According to HSE06, EuAuSb (P63/mmc, no. 194) has a calculated Eg of 0.00 eV. As measured, it has a band gap of 0 eV (metallic, no gap).
At the r²SCAN+rVV10 shifted to the HSE06 gap level, K2CuGeBr5 (Cmc21, no. 36) shows a refractive index na at 589 nm of 2.09, a refractive index along the b axis at 589 nm of 2.04 and a refractive index at 589 nm for light polarized along c of 2.02.